Computed values

Calculations on SrNiAlO4 (space group C2) with PBE+U yield a lattice constant a of 9.062 Å, a lattice constant b of 5.174 Å, a lattice constant c of 8.590 Å and a β of the conventional cell of 93.50 °. With PET-OMat-S (machine-learned potential), we obtain for half-Heusler HfNiSi (-1.5% isotropic strain within the (001) plane) (remark: without LO-TO splitting) a highest zone-center phonon of 325 cm⁻¹. With DFT (r2SCAN), we obtain for K1 Na1 O6 Ta2 (space group P4/mmm, #123) a calculated smallest direct gap of 2.870 eV. With DFT-PBEsol, we obtain for Ga1 S1 Se1 Tl1 (space group P4/mmm, #123) a density of states within about 0.2 eV of the Fermi level of 0.434 states/eV per atom and a mean Fermi velocity of 8.557 10⁵ m/s. Calculations on ordered PtGe0.5Si0.5 (space group Pmc2_1, #26) (-2% isotropic strain within the (001) plane) with MACE-MPA-0 (machine-learned potential) yield an energy relative to the unstrained cell of 9.038 meV/atom and a mean in-plane stress, positive in tension of -4.550 GPa. Calculations on HfN (space group P-6m2) with PET-OMAD-S (machine-learned potential) yield a volume of 11.7 Å³ per atom. In experiments on HfN (Fm-3m), the volume is 11.53 Å³/atom (diffraction). With DFT (r2SCAN), we obtain for CdCo2O3 (space group Cm) a magnetic moment of 1.00 μB per atom. Calculations on hexagonal diamond silicon (space group P6_3/mmc, #194) (+2.4% uniaxial deformation along [1-100]) with SCC-DFTB (tight binding) (remark: without LO-TO splitting) yield a highest zone-center phonon of 505 cm⁻¹. In the lab, unstrained Si (4-layer polytype, P63/mmc) shows a highest zone-centre phonon of 516 cm⁻¹ (powder, Raman at room temperature). Calculations on S4 Ta1 W1 (space group P-6m2, #187) (same cell size and shape as TaWSe4) with rev-vdW-DF2 yield a density of states within about 0.2 eV of the Fermi level of 0.424 states/eV per atom. With PW91, we obtain for B1 aluminum arsenide a volume of 18.9 Å³ per atom. Measurements on AlAs (F-43m) find a volume of 22.67 Å³/atom (diffraction). Calculations on TiAl (space group P-6m2) (-3% biaxial strain in the (0001) plane) with DFT-PBEsol (remark: without LO-TO splitting) yield a highest zone-center phonon of 345 cm⁻¹. Calculations on Al1 As1 Ga1 N1 (space group P3m1, #156) with DFT-PBE yield a volume of 16.7 Å³ per atom.